First-principles data

TaW (Cmme), (010) surface, 6.9 Å film
functional: DFT (PBEsol)
WF: 4.92 eV

ZnCdHg$_8$S$_{10}$ (C222)
functional: PET-MAD-S 1.6+D3(BJ) (machine-learned potential)
bulk modulus B$_0$: 59 GPa

Sn$_3$SiC$_4$ (P$\bar{4}$3m)
functional: r2SCAN+D3(BJ)
calculated largest gap near E$_F$: 1.868 eV
calculated highest occupied to lowest unoccupied eigenvalue gap: 1.868 eV

copper disulfide (CuS$_2$) (Pnnm)
functional: DFT (PBE)
DOS near E$_F$ (about ±0.2 eV): 0.448 states/eV per atom

Zr$_2$TaC$_2$N (I4/mmm), (001) facet, 13.7 Å film
functional: DFT-LDA
DOS near E$_F$ (about ±0.2 eV): 0.350 states/eV per atom

β-germanium(IV) nitride (P6$_3$/m), (0001) facet, 7.8 Å film
functional: DFT (PBEsol)
E$_{vac}$ − E$_{VBM}$: 5.99 eV

MgSnN2 (R3m), (11-20) surface, 6.8 Å film
functional: HSE06 hybrid DFT
conduction band minimum below the vacuum level: 4.45 eV

HfMoN$_2$ (P3m1), neutral Va$_\text{N}$ defect, 36-atom cell
functional: DFT (PBE)
DOS near E$_F$ (about ±0.4 eV): 0.453 states/eV per atom

covellite CuS (P63/mmc), (0001) surface, 13.7 Å film
functional: r2SCAN meta-GGA
calculated energy band gap: 0.00 eV

SnGeSeTe (P2$_1$/m)
functional: rev-vdW-DF2
mean interlayer distance: 5.719 angstrom

InGaN$_2$ (P3m1), (11$\bar{2}$0) facet, 10.0 Å film
functional: HSE06@PBE
calculated lowest direct band-gap energy E$_{dir}$: 1.746 eV
expt.: In0.5Ga0.5N (alloy, wurtzite, P63mc): band gap = 1.75 eV (film, 295 K, optical absorption)

WMoTe4 (Pmn21), sheet, 4 layers
functional: PBE+D3(BJ)
nearest-neighbor distance averaged over all atoms: 2.740 angstrom
vertical height h between the lowest and highest atoms: 24.48 angstrom
mean interlayer distance: 6.777 angstrom